r2SCAN run on SnHg2Se2Te (I4/mmm), constrained to the Pb2SnSe2Te lattice finished: DOS within ~0.2 eV of EF = 0.300 states/eV per atom
PBE+U run on MoHfLi2O6 (R-3) finished: directionally averaged hole effective mass (harmonic mean) = 1.712 m₀
PBE run on TlLa3 (Pm-3m) finished: DOS within ~0.2 eV of EF = 1.291 states/eV per atom
BLYP run on GaInAsBi (Pmm2) (remark: doubtful) finished: DOS within ~0.2 eV of EF = 0.080 states/eV per atom
PBE run on WTa7 (Im-3m) finished: volume = 18 Å³ per atom
MACE-MPA-0 (machine-learned potential) run on PdNi (P4mm) finished: Hill shear modulus = 68.89 GPa, aggregate Young's modulus Y (VRH) = 182.9 GPa, highest zone-center phonon frequency of the computed cell = 239.8 cm⁻¹, energy difference ΔE with respect to the P4/mmm arrangement having 22% dissimilar-atom pairs = -2.295 meV atom⁻¹, Hill-averaged Poisson ratio = 0.328, vL (polycrystal) = 5.099 km/s
MACE-MPA-0 (machine-learned potential) run on FeBiLa2O6 (P-6m2) (remark: without LO-TO splitting) finished: highest phonon wavenumber at q = 0 (without LO–TO splitting) = 665 cm⁻¹
PBE run on Mg4CBr4 (I4/mmm), at 1.5 GPa finished: electron effective mass = 0.13 m₀
PBEsol run on aluminum antimonide, ε_biax = +3% in the (111) plane, all other strains zero (remark: doubtful) finished: total (electronic + ionic) dielectric constant = 14; vs measured: unstrained AlSb (F-43m): static permittivity 11 (300 K)
PBE run on Ru4GeSi3 (R3), +1.5% uniaxial strain along [0001], other dimensions held finished: calculated band gap = 0.2 eV
PBE0 run on ordered In0.5Ga0.5N (P3m1) finished: calculated minimum direct band gap = 2.135 eV; vs measured: In0.5Ga0.5N (alloy, wurtzite, P63mc): band gap 1.75 eV (film, 295 K, optical absorption)
PET-OMAD-S (machine-learned potential) run on CSi2N4 (P21/m) finished: θD^el = 986.0 K
LDA (VWN) run on Al2CoNb (I-4m2) finished: calculated band gap = 0.0 eV
MACE-MPA-0 (machine-learned potential) run on CdCu2GeO4 (P-3m1) (remark: doubtful: it includes the strain energy of another functional's geometry) finished: ΔEf = -0.8 eV atom⁻¹
PBE+SOC run on cubic CsPbBr3 (Pm-3m) finished: directionally averaged hole effective mass (harmonic mean) = 0.118 m₀; vs measured: CsPbBr3 (Pnma): hole mass 0.26 m_e (angle-resolved photoelectron spectroscopy)
PBE+D3(BJ) run on MoWTa2Se8 (P3m1) finished: DOS within ~0.4 eV of EF = 0.354 states/eV per atom
PBEsol run on lautite (CuAsS) finished: volume = 19 Å³ per atom; vs measured: volume 19.35 Å³/atom (298 K, diffraction)
WC run on face-centered cubic cobalt finished: net magnetic moment μ = 1.7 Bohr magnetons per atom; vs measured: saturation moment per atom 1.7 μB (fcc, bulk phase value)
PBE run on beta-lead fluoride, sheared by +4.5% between the [110] and [001] axes finished: strain energy per atom = 2.280 meV atom⁻¹, shear stress component = 0.902 GPa
PBE run on rutile cobalt(II) fluoride finished: cell parameter a = 4.729 Å, c-axis length = 3.210 Å, ρ = 4.485 g/cc, average nearest-neighbor distance ⟨dNN⟩ = 2.027 Å; vs measured: a = 4.7, c = 3.19 Å (rutile), density 4.46 g/cm³ (tetragonal)
PBE run on GeSb2Se4 (I-4m2) finished: ΔEf = -0.2 eV atom⁻¹
r2SCAN+D3(BJ) run on Sn2Ti2S5Se3 (Pm), uniaxial [100] strain of -0.8% finished: strain energy per atom = 0.412 meV atom⁻¹, tension-positive uniaxial stress = -0.790 GPa
LDA run on bismuth pyrotitanate (Fd-3m) finished: electron effective mass = 0.87 m₀
AM05 run on Al2TiAg (P-6m2) finished: DOS within ~0.2 eV of EF = 0.474 states/eV per atom, average vF = 3.807 10⁵ m/s
rev-vdW-DF2 run on thallium iodide, two-dimensional (2D) nanosheet, biaxial in-plane strain ε = +1.5% finished: strain energy per atom = 2.306 meV atom⁻¹, mean in-plane stress (σxx + σyy)/2 (negative in compression) = 0.399 N/m
HSEsol run on PdPtSe4 (P2_1/c), uniaxial [001] strain of -1% finished: calculated minimum direct band gap = 1.352 eV
PET-OMat-S (machine-learned potential) run on orthorhombic SnPd, under biaxial strain of -1% in the (100) plane finished: strain energy per atom = 0.709 meV atom⁻¹, average in-plane normal stress (+ tensile, − compressive) = -0.588 GPa
PBEsol run on Y2InGaS6 (P-6m2) (remark: doubtful: the gap is so narrow that the bands may be inverted) finished: directionally averaged hole effective mass (harmonic mean) = 0.606 m₀
PBEsol run on B2 MgAg (Pm-3m), -0.75% biaxial strain in the (111) plane finished: cell parameter a = 3.270 Å, ρ = 6.278 g/cc, average nearest-neighbor distance ⟨dNN⟩ = 2.825 Å, shortest Mg–neighbor distance in the first coordination shell = 2.825 Å, longest Mg bond length in the first coordination shell = 2.852 Å, strain perpendicular to the (111) plane = 0.304 %; vs measured: unstrained MgAg (CsCl type (B2), Pm-3m): a = 3.287 Å; unstrained MgAg (beta', Pm-3m): density 6.07 g/cm³ (single crystal, 200 K)
PBEsol run on MnP-type iron arsenide, under biaxial strain of +1.5% in the (100) plane finished: volume = 13 Å³ per atom; vs measured: unstrained FeAs (Pnma): volume 13.81 Å³/atom (diffraction)
r2SCAN run on Sr2OSe (R-3m) finished: electron effective mass = 0.46 m₀
LDA run on MoNbS2Se2 (Pm) (remark: doubtful: it includes the strain energy of another functional's geometry) finished: ΔEf = -1.0 eV atom⁻¹